PtCo2Ni intermetallic in P3m1, no. 156 by PW91 → magnetization M 1.14 μB/atom
rutile ferrous fluoride in P42/mnm, no. 136, under uniaxial strain of +0.5% in the [001] direction by DFT (PBE) → magnetization M 0.00 μB/atom [expt.: FeF2 (amorphous): saturation moment per atom = 1.3 μB (film, approximate; saturated at high field, below 21 K, magnetization)]
Fe2PtNi intermetallic in Pmm2, no. 25, biaxial ε∥ = -1.5%, (010) plane by DFT-LDA → magnetization M 1.48 μB/atom
FeCoPdNi intermetallic in Pmmm, no. 47, under uniaxial strain of -3% in the [100] direction by PBE+D2 → magnetization M 1.39 μB/atom [expt.: unstrained Fe0.25Co0.25Ni0.25Pd0.25 (alloy, Fm-3m): saturation moment per atom = 1.458 μB (50 K, isothermal magnetization curve)]
BaCoSO in Cmcm, no. 63, under uniaxial strain of +0.75% in the [010] direction by WC → magnetization M 0.72 μB/atom
vanadium tin oxide VSnO4 in Cmmm, no. 65, [100]–[001] shear strain: +1.2% by AM05 → magnetization M 0.17 μB/atom
MnZnS2 in Cm by mBJ → magnetization M 0.00 μB/atom
D03 triiron silicide by DFT-LDA → magnetization M 1.29 μB/atom [expt.: saturation moment per atom = 1.2 μB (DO3, extrapolated to 0 K)]
CuMnO2 in P-1, at 1.5 GPa by r2SCAN meta-GGA → magnetization M 0.00 μB/atom
B2 CuZr, biaxial ε∥ = +1.5%, (111) plane by DFT (PBEsol) → magnetization M 0.00 μB/atom
EuAu3In3 intermetallic in Pmmn, no. 59 by PBE+U → magnetization M 1.01 μB/atom
TiAg intermetallic in Pm-3m, no. 221 by DFT (PBEsol) → magnetization M 0.50 μB/atom